According to PBEsol, Al3TaLaSr3O12 in Amm2, no. 38 (+1.6% strain along [100], no Poisson relaxation) has a D(E) averaged from about 0.4 eV below to about 0.4 eV above E_F of 0.253 states/eV per atom, a strain energy E_s of 2.588 meV atom⁻¹ and a stress along the uniaxial loading direction (positive for tension) of 4.772 GPa.
At the PBE0@PBE level, CSi5N8 in I-4, no. 82 shows a calculated bandgap of 4.35 eV.
At the r²SCAN level, PtV3Si4 in Pm, no. 6 shows a magnetic moment of 0.36 Bohr magnetons per atom.
At the rSCAN level, Bi in Im-3m, no. 229 shows a D(E) averaged from about 0.2 eV below to about 0.2 eV above E_F of 0.638 states/eV per atom, an average Fermi velocity of 13.86 10⁵ m/s and an energy difference ΔE with respect to the R-3m phase of 229.5 meV atom⁻¹.
When FeGaO3 (Pna21) is measured, the band gap is 2.3 eV (approximate value). At the WC level, FeGaO3 in R-3, no. 148 shows a calculated bandgap of 0.78 eV.
Experimentally, InSe (phase not stated) has a formation enthalpy of -118 kJ/mol (powder, 298.15 K, uncertainty 13 kJ/mol, auxiliary data not documented, oxygen combustion calorimetry). At the rev-vdW-DF2 level, beta-InSe shows a heat of formation of -0.50 eV/atom.
According to r²SCAN, Al2B3N3P2 in Cm, no. 8 (external pressure of 5 GPa) has a hole conductivity effective mass (directional harmonic mean) of 0.433 m₀.
At the PET-OMat-S (machine-learned potential) level, InAg in P-6m2, no. 187 shows a mean atomic volume of 21.5 Å³ per atom.
According to HSE06@PBE, ZnMgY4Se8 in F-43m, no. 216 (external pressure of 0.5 GPa) has a calculated smallest direct gap of 1.581 eV.
At the PBE+D3(BJ) level, AuLiCl2 in R-3m, no. 166 shows a CBM effective mass of 0.35 m₀.
According to PBE, Ga4PAsSb2 in Pm, no. 6 (under uniaxial strain of +2.4% in the [100] direction) has a mean atomic volume of 26.2 Å³ per atom.
According to LDA, HfTi3 in P-6m2 has a heat of formation of 0.04 eV/atom.
As measured, SiC (4H polytype, P63mc) has a band gap of 3.26 eV. According to PBE0@PBE, 18H-SiC in P3m1 has a calculated bandgap of 3.59 eV.
Experiment gives SiO2 (P3221) a volume of 12.57 Å³/atom (diffraction). At the MACE-MPA-0 (machine-learned potential) level, SiO2 in Ima2, no. 46 shows a mean atomic volume of 18.6 Å³ per atom.
At the MACE-MPA-0 (machine-learned potential) level, In4TeSeS2 in Fmm2, no. 42 shows a heat of formation of -0.40 eV/atom.
According to SCAN, Mn2STe in P3m1, no. 156 has a magnetic moment of 0.00 Bohr magnetons per atom.
According to PBE+D3(BJ), Ga4TeSe3 in P3m1, no. 156 (under biaxial strain of +1% in the (0001) plane) (remark: doubtful: the gap is so narrow that the bands may be inverted) has a CBM effective mass of 0.07 m₀.
According to r²SCAN, Re2YSiC in Cmcm, no. 63 (under uniaxial strain of +1.5% in the [001] direction) has a mean atomic volume of 15.6 Å³ per atom.
At the PBEsol level, GaInSc2Se6 in P-6m2, no. 187 shows a mean atomic volume of 25.2 Å³ per atom.
At the PBE level, D03 Fe3Ga in Fm-3m (on the lattice of Fe3Al) shows a D(E) averaged from about 0.2 eV below to about 0.2 eV above E_F of 0.909 states/eV per atom, an average Fermi velocity of 2.536 10⁵ m/s, a near-E_F spin polarization of -44.61 %, a G_VRH of 43.77 GPa, a Hill Young's modulus E_H of 120.9 GPa and an elastic modulus C11 of 173.0 GPa.
At the r²SCAN level, a sheet of Hf3ZrSe8 (+1.5% biaxial strain in its plane) shows an E_vac − E_CBM of 4.97 eV.
According to PBEsol, NbBSi2 in R3m, no. 160 (+3% equibiaxial strain in (0001), other strain components zero) has a D(E) averaged from about 0.2 eV below to about 0.2 eV above E_F of 0.454 states/eV per atom, an average Fermi velocity of 5.020 10⁵ m/s, a strain energy E_s of 24.04 meV atom⁻¹ and an average of the two in-plane principal stresses (tension taken as positive) of 9.119 GPa.
According to PET-OMat-S (machine-learned potential), Si3C2Ge in Imm2, no. 44 has a mean atomic volume of 13.3 Å³ per atom.
According to BLYP, Zr2LaNaO6 in P4/mmm, no. 123 (external pressure of 2 GPa) has a calculated smallest direct gap of 3.374 eV.